{"formula": "monoclinic MgO5Zn4", "sg": "Cm, no. 8", "case": "(100) in-plane biaxial strain of +1%", "xc": "rigid-ion Morse (force field)", "strain-induced change in total energy [meV per atom]": 1.248, "average in-plane normal stress (+ tensile, − compressive) [GPa]": 1.710}
{"formula": "L10 NiPt", "sg": "P4/mmm", "xc": "DFT (PBEsol)", "magnetic moment [μB per atom]": 0.5, "measured": "NiPt (disordered, Fm-3m): saturation moment per atom = 0.25 μB (disordered, vibrating sample magnetometer)"}
{"formula": "monoclinic IrTe2", "sg": "C2/m, no. 12", "xc": "r2SCAN meta-GGA", "density of electronic states g(E) within roughly 0.2 eV on either side of the Fermi level [states/eV per atom]": 0.194}
{"formula": "Ti3NbB4", "sg": "Pm", "case": "-3.6% biaxial strain in the (010) plane", "xc": "r2SCAN meta-GGA", "density of electronic states g(E) within roughly 0.2 eV on either side of the Fermi level [states/eV per atom]": 0.416}
{"formula": "tetragonal CuPdSc2V2", "sg": "P4/mmm, no. 123", "xc": "DFT (PBEsol)", "density ρ [g cm⁻³]": 6.304, "avg. NN distance r_NN [angstrom]": 2.722, "lattice parameter a [angstrom]": 2.993, "c [angstrom]": 10.64, "mean Pd-site bond distance (CN = 8) [angstrom]": 2.654}
{"formula": "trigonal PdPt", "sg": "P-3m1, no. 164", "xc": "DFT-LDA", "density of electronic states g(E) within roughly 0.2 eV on either side of the Fermi level [states/eV per atom]": 2.100, "avg. Fermi velocity v_F [10⁵ m/s]": 2.738}
{"formula": "orthorhombic Bi2MoO6", "sg": "Cmce, no. 64", "xc": "HSE06@PBE", "calculated VBM–CBM gap [eV]": 1.0, "measured": "Bi2MoO6 (Pca21): optical gap = 2.66 eV (powder, diffuse reflectance Tauc plot)"}
{"formula": "trigonal Lu2S2Se", "sg": "P-3m1, no. 164", "case": "cell parameters taken from Sc2S2Se", "xc": "optB88-vdW", "calculated smallest valence-to-conduction band gap at the same k-point [eV]": 1.579}
{"formula": "perovskite F3MnRb", "sg": "Pm-3m, no. 221", "case": "(001) in-plane biaxial strain of +2.4%", "xc": "DFT (PBE)", "max. atomic spin moment m_s [μB]": 4.416, "strain-induced change in total energy [meV per atom]": 4.952, "average in-plane normal stress (+ tensile, − compressive) [GPa]": 2.321}
{"formula": "L12 Pt3Ni", "sg": "Pm-3m", "case": "+0.5% biaxial strain in the (001) plane", "xc": "MEAM (force field)", "cell volume per atom [Å^3/atom]": 14}
{"formula": "Ga2PAs", "sg": "F-43m", "xc": "revPBE+D3", "formation energy from the elements [eV/atom]": -0.4}
{"formula": "trigonal Ge2Si3Sn", "sg": "P3m1, no. 156", "xc": "DFT (PBEsol)", "formation energy from the elements [eV/atom]": 0.1}
{"formula": "FeCoB2", "sg": "Amm2", "case": "+2% uniaxial strain along [100]", "xc": "DFT-LDA", "magnetic moment [μB per atom]": 0.1}
{"formula": "HfTiS2Se2", "case": "sheet, +0.8% biaxial strain in its plane", "xc": "revTPSS", "ionization potential (IP) [eV]": 5.8}
{"formula": "cubic AlCr6Ga", "sg": "Pm-3, no. 200", "case": "cell parameters taken from Mo6GaAl", "xc": "DFT-LDA", "remark": "doubtful", "calculated VBM–CBM gap [eV]": 0.0}
{"formula": "orthorhombic Li2O4Te", "sg": "Cmcm, no. 63", "xc": "DFT (PBE)", "electron effective mass m* [m0]": 0.57}
{"formula": "BiMnSbSe4", "case": "freestanding sheet", "xc": "LDA (VWN)", "magnetic moment [μB per atom]": 0.7}
{"formula": "rhombohedral BiFeO3", "sg": "R3c, no. 161", "case": "alternating spin-up and spin-down (0001) planes", "xc": "DFT (PBEsol)", "cell volume per atom [Å^3/atom]": 12, "measured": "BiFeO3 (R3c): volume = 12.46 Å³/atom (298 K, diffraction)"}
{"formula": "ThCr2Si2-type BaCu2S2", "case": "+1% [100] uniaxial strain", "xc": "DFT (PBEsol)", "c [angstrom]": 12.36, "density ρ [g cm⁻³]": 5.933, "avg. NN distance r_NN [angstrom]": 2.534, "shortest center-to-vertex distance in the S coordination polyhedron [angstrom]": 2.361, "distance from sulfur to the furthest atom in its first coordination sphere [angstrom]": 2.372, "average strain perpendicular to the loading direction [%]": -0.231, "measured": "BaCu2S2 (I4/mmm): a = 3.907, c = 12.648 Å (film, grazing-incidence X-ray diffraction)"}
{"formula": "Ge2InGaTe5", "sg": "P3m1", "case": "-1% biaxial strain in the (0001) plane", "xc": "rev-vdW-DF2", "cell volume per atom [Å^3/atom]": 28}
{"formula": "orthorhombic AlCuTa2", "sg": "Pmmm, no. 47", "xc": "r2SCAN meta-GGA", "remark": "doubtful: it includes the strain energy of another functional's geometry", "formation energy from the elements [eV/atom]": -0.1}
{"formula": "MgCdW2O8", "sg": "P2", "xc": "DFT (PBE)", "formation energy from the elements [eV/atom]": -2.1}
{"formula": "rhombohedral Al2NbRu4Ti", "sg": "R-3m, no. 166", "case": "+1% biaxial (0001) strain at constant perpendicular cell length", "xc": "PET-OMat-S (machine-learned potential)", "strain-induced change in total energy [meV per atom]": 4.274, "average in-plane normal stress (+ tensile, − compressive) [GPa]": 4.629}
{"formula": "WSnS3Te", "sg": "P-6m2", "xc": "optB88-vdW", "remark": "doubtful: it includes the strain energy of another functional's geometry", "formation energy from the elements [eV/atom]": -0.4}
{"formula": "tetragonal LaP2Ru2", "sg": "I4/mmm, no. 139", "xc": "RPBE", "density of electronic states g(E) within roughly 0.2 eV on either side of the Fermi level [states/eV per atom]": 0.493}
{"formula": "4H-CSi", "case": "+2% [11-20] uniaxial strain", "xc": "Tersoff (force field)", "strain-induced change in total energy [meV per atom]": 5.734, "uniaxial tensile stress (negative in compression) [GPa]": 8.854}
{"formula": "monoclinic In8S2Se3Te3", "sg": "Pm, no. 6", "case": "(001) in-plane biaxial strain of -1%", "xc": "PBE+D3(BJ)", "cell volume per atom [Å^3/atom]": 30}
{"formula": "zinc-blende CdTe", "sg": "F-43m", "case": "-1.2% uniaxial strain along [111]", "xc": "bond-order (force field)", "cell volume per atom [Å^3/atom]": 34, "measured": "unstrained CdTe (F-43m): volume = 34.01 Å³/atom (diffraction)"}
{"formula": "trigonal CMoOW", "sg": "P3m1, no. 156", "xc": "DFT (PBE)", "elastic tensor component C13 [GPa]": 169.4, "elastic tensor component C33 [GPa]": 579.8, "elastic tensor component C44 [GPa]": 38.75, "ν (Hill average)": 0.360, "polycrystalline longitudinal elastic wave velocity v_l [km/s]": 5.779, "speed of sound (shear waves, polycrystal) [km/s]": 2.705}
{"formula": "NbFeSb", "sg": "F-43m", "xc": "r2SCAN meta-GGA", "cell volume per atom [Å^3/atom]": 17}
{"formula": "trigonal AgAl3Ni", "sg": "P3m1, no. 156", "xc": "SevenNet-l3i5 (machine-learned potential)", "lowest zone-center optical phonon frequency (negative if imaginary) [cm⁻¹]": 111.6}
{"formula": "hexagonal BiGaO3", "sg": "P6_3/mmc, no. 194", "xc": "vdW-DF2", "lowest zone-center optical phonon frequency (negative if imaginary) [cm⁻¹]": 50.94}